DFT results

According to r2SCAN+rVV10, PbSn3Nb4O12F4 in P-1 has an average volume per atom of 13.9 Å3/atom. According to r2SCAN meta-GGA, Sc2Ti6TaN11 in P-1, triclinic has a magnetization M of 0.00 μ_B/atom. At the r2SCAN meta-GGA level, Sn2Te3 in R-3m, rhombohedral shows a bulk modulus K of 24 GPa. According to r2SCAN meta-GGA, the (310) surface of lanthanum orthoarsenate (LaAsO4) in I4_1/amd, tetragonal has a surface formation energy of 0.74 J/m^2. According to a learned potential, harmonic, on a structure that the potential relaxed and DFT didn't, orthorhombic Gd2TiO5 has a minimum optical mode frequency at Γ from a machine-learning force field (MLFF, imaginary modes negative) of 71 cm^-1, a highest Γ-point phonon frequency without LO-TO splitting (machine-learning potential) of 850 cm^-1, a phonon ω_min over cell-doubling q (ML potential, < 0 if imaginary) of 43 cm^-1, a wavenumber of the largest imaginary mode from a machine-learned force field (written as negative, 0 if absent) of 0 cm^-1, a highest phonon frequency from a machine-learned interatomic potential of 860 cm^-1 and an average phonon frequency from a machine-learning interatomic potential of 343 cm^-1. At the r2SCAN meta-GGA level, the NaY5W12O32 (001) surface in P2/m, monoclinic (remark: may be polar) shows a surface formation energy of 1.02 J/m^2. At the HSE06 hybrid DFT level, GeSi3HBr in P2_1/m, monoclinic shows a computed E_g (direct) of 1.86 eV, a computed band gap with SOC of 1.83 eV, a D_calc of 2.60 g/cm^3 and a decomposition energy (negative if stable) of 42 meV/atom. According to HSE06 hybrid DFT, alumotantite (aluminium tantalate) has an average volume per atom of 10.0 Å3/atom. Measurements on it find a volume of 10.06 Å³/atom (diffraction). According to GGA-PBEsol, KCuIn2S4 in I-42m, tetragonal has a shear modulus G of 11 GPa and a modulus of elasticity in tension of 32 GPa. According to r2SCAN meta-GGA, CaZr3ON3 in Pm-3m, cubic has an average volume per atom of 12.4 Å3/atom. According to HSE06 hybrid DFT, CaBiNiSbO6 in Pc, monoclinic has an E_f of -1.73 eV atom⁻¹. According to r2SCAN meta-GGA, Pb3Gd2Zr3O12 in Im-3m has an E_f of -2.79 eV atom⁻¹.